Computed values

| formula | symmetry | case | theory | remark | computed VBM–CBM gap [eV] | expt. |
|---|---|---|---|---|---|---|
| AuGaSTe | No. 24 | - | optB88-vdW | - | 0.0 | - |
| ω-niobium | No. 191 | - | WC | - | 0.0 | Nb (phase not stated): band gap 0 eV (a metal, no gap) |
| wurtzite gallium phosphide | No. 186 | ε_biax = -0.75% in the (11-20) plane | DFT (PBEsol) | - | 1.2 | GaP (wurtzite, P63mc): band gap 2.13 eV (nanostructure, 4 K) |
| rhombohedral praseodymium aluminate | - | - | DFT (PBEsol) | - | 0.0 | - |
| Al2InPSb2 | No. 8 | - | hybrid DFT (HSE06) | - | 0.3 | - |
| Ag2BGaO4 | No. 82 | - | HISS | - | 3.0 | - |
| SiTaZr | No. 139 | shear strain of +1.5% between the [001] and [100] directions | hybrid DFT (HSE06) | - | 0.0 | - |
| Y2LuAlO6 | R-3 | - | hybrid DFT (HSE06) | - | 5.9 | - |
| Pd5SiY | No. 123 | - | hybrid DFT (HSE06) | - | 0.0 | - |
| Rh2TaW3 | No. 65 | - | HISS | - | 0.0 | - |
| zinc aluminate spinel | No. 227 | uniaxially strained by -1.5% along [110] | DFT (PBEsol) | - | 4.0 | - |
| FePtPdCu | F222 | - | hybrid DFT (HSE06) | - | 0.0 | - |
| WMoAl10 | P312 | - | hybrid DFT (HSE06) | - | 0.0 | - |
| cubic diamond (carbon) | - | ε_biax = -1.2% in the (110) plane | DFT (r2SCAN) | - | 4.2 | unstrained C (diamond, Fd-3m): band gap 5.4 eV (0 K) |
| Ca5TeSe4 | Immm | - | hybrid DFT (HSE06) | - | 2.6 | - |
| AlAs2In3Sb2 | No. 156 | at a pressure of 6 GPa | hybrid DFT (HSE06) | - | 0.2 | - |
| AgNi2S4V | No. 111 | uniaxially strained by +2.4% along [110] | hybrid DFT (HSE06) | doubtful | 1.3 | - |
| ordered Cd0.75Zn0.25O | No. 65 | - | hybrid DFT (HSE06) | - | 0.9 | Cd0.75Zn0.25O (alloy, Fm-3m): optical gap 2.8 eV |
| Li3TaO4 (lithium orthotantalate) | No. 12 | ε_biax = -2% in the (001) plane | rev-vdW-DF2 | - | 2.6 | unstrained Li3TaO4 (alloy, Fm-3m): band gap 4.65 eV |
| Fe2Co3Ge | P-3m1 | -3% uniaxial strain along [0001] | MS-PBEl | - | 0.0 | - |
| InTa3 | No. 223 | at a pressure of 6 GPa | HSEsol+SOC | - | 0.0 | - |
| Al2ILiS3 | No. 8 | - | RS-DDH | - | 3.9 | - |
| CuPtTiZn | No. 119 | - | DFT (PBEsol) | - | 0.0 | - |
| CdMgS4Zn2 | No. 38 | - | WC | - | 1.7 | - |